Simulation summary

B2 NbRu
functional: DFT (PBEsol)
density of states within about 0.2 eV of the Fermi level: 1.595 states/eV per atom
mean Fermi velocity: 3.281 10⁵ m/s

H$_{8}$SnSr$_{2}$ (space group No. 12), under biaxial strain of -2% in the (001) plane
functional: PET-OMAD-S (machine-learned potential)
energy relative to the unstrained cell: 2.178 meV/atom
mean in-plane stress, positive in tension: -1.328 GPa

pyrochlore Lu$_{2}$O$_{7}$V$_{2}$, at 6 gigapascals
functional: hybrid DFT (HSE06)
largest spin moment on one atom: 0.996 μB
lab value: Lu2O7V2 (Fd-3m) at ambient pressure: ordered moment 0.95 μB (powder, for V, 5 K, SQUID saturation moment per V)

S$_{7}$SeSn$_{2}$Ti$_{2}$ (space group No. 156), fixed Hf$_{2}$Sn$_{2}$S$_{7}$Se cell
functional: HSE06+D3
calculated band gap: 1.06 eV

LiNi$_{5}$ (space group No. 155), ferromagnetic configuration
functional: RPA@PBEsol
remark: doubtful: it includes the strain energy of another functional's geometry
formation energy: 0.02 eV per atom

double perovskite Cl$_{6}$Cs$_{2}$NaTb
functional: DFT (r2SCAN)
magnetic moment: 0.60 μB per atom

cubic double perovskite CrNbO$_{6}$Sr$_{2}$, AFM, alternating (001) planes
functional: DFT (r2SCAN)
largest spin moment on one atom: 2.724 μB

AuK$_{3}$Sn$_{4}$ (space group No. 59), at 3 gigapascals
functional: M06-SX
calculated smallest direct gap: 0.831 eV

FeO$_{6}$Sr$_{2}$Y (space group No. 225)
functional: DFT (PBEsol)
lowest optical phonon at the zone centre (negative if imaginary): -131.3 cm⁻¹

MoO$_{6}$RhSr$_{2}$ (space group No. 148)
functional: optB88-vdW
density of states within about 0.2 eV of the Fermi level: 0.379 states/eV per atom

gillespite-type CrO$_{10}$Si$_{4}$Sr
functional: HISS
magnetic moment: 0.25 μB per atom

Mg$_{2}$O$_{6}$PbZr (space group No. 146), under biaxial strain of +2% in the (0001) plane
functional: TASK
calculated smallest direct gap: 3.489 eV

Al$_{3}$Fe$_{2}$ (space group No. 164)
functional: PBEsol+SOC
remark: not the ground state
density of states within about 0.2 eV of the Fermi level: 0.899 states/eV per atom
largest spin moment on one atom: 1.681 μB
largest orbital moment on one atom, in size: 0.073 μB

Mg$_{2}$O$_{8}$Sn$_{5}$Zn (space group No. 99)
functional: DFT-LDA
calculated smallest direct gap: 0.981 eV

Cl$_{3}$FK$_{2}$V (space group No. 71), AFM, alternating (001) planes
functional: HSE12s
largest spin moment on one atom: 2.698 μB

As$_{5}$BGa$_{2}$In$_{2}$ (space group No. 160), under biaxial strain of -4.5% in the (0001) plane
functional: hybrid DFT (HSE06)
density of states within about 0.2 eV of the Fermi level: 0.022 states/eV per atom